Calculated properties

Calculations on Ba5In (P4/mmm) (+2.4% biaxial strain in the (100) plane) with DFT (PBEsol) yield a near-Fermi-level density of states (DOS, window half-width ≈ 0.2 eV) of 1.500 states/eV per atom, a strain energy of 4.517 meV per atom and an average in-plane stress (σ$_{xx}$ + σ$_{yy}$)/2 (tensile > 0) of 0.584 GPa.
Calculations on Sr$_2$Cu$_3$Ge (R$\bar{3}$m, no. 166) with DFT (PBEsol) yield a C33 of 93.51 GPa, a C44 of 23.89 GPa, an intraband plasma frequency ω$_p$ (isotropic average) of 4.820 eV, a Drude ħω_p (ab-plane component) of 4.329 eV, a Drude plasma energy ħω_p along the c axis of 5.678 eV and a ρ$_{0λ}$ averaged over transport directions of 13.66 10⁻¹⁶ Ω m².
Calculations on LaPt$_2$Al$_2$B (P4/mmm, no. 123) with SCAN yield a near-Fermi-level density of states (DOS, window half-width ≈ 0.2 eV) of 0.530 states/eV per atom.
Calculations on PdPtSi (F$\bar{4}$3m, no. 216) with PET-OMAD-S (machine-learned potential) yield a speed of sound (longitudinal, polycrystalline) of 4.553 km s⁻¹, a transverse sound velocity v$_t$ of the polycrystalline aggregate of 1.833 km s⁻¹ and an elastic Debye temperature θ$_D$ of 250.1 K.
Calculations on CrPdFe$_2$Ni$_2$ (Imm2, no. 44) with DFT (r2SCAN) (remark: not the ground state; doubtful: two programs disagree under PBEsol) yield a volume of 12.8 A^3/atom.
With hybrid DFT (HSE06), we obtain for CSn$_3$ (P3m1, no. 156) an E$_{form}$ of 0.60 eV per atom.
With r2SCAN-L, we obtain for MgAg$_5$ (F$\bar{4}$3m, no. 216) a near-Fermi-level density of states (DOS, window half-width ≈ 0.2 eV) of 0.355 states/eV per atom.
Calculations on Mg$_2$OsRuO$_8$ (P2, no. 3) with DFT (PBEsol) (remark: doubtful) yield a volume of 10.8 A^3/atom.
With DFT (PBEsol), we obtain for TiNbC (R3m, no. 160) an E$_{form}$ of -0.61 eV per atom.
When HfGe2 (Cmcm) is measured, the volume is 18.03 Å³/atom (diffraction). Calculations on HfGe$_2$ (Fddd, no. 70) with SOGGA yield a volume of 17.0 A^3/atom.
With PET-OMat-S (machine-learned potential), we obtain for BaCa$_2$S$_3$ (Immm, no. 71) (remark: without LO-TO splitting) a highest Γ-point phonon frequency of 294 cm-1.
Calculations on Au$_2$HgSiSSe$_3$ (Cm, no. 8) with hybrid DFT (HSE06) yield a volume of 26.3 A^3/atom.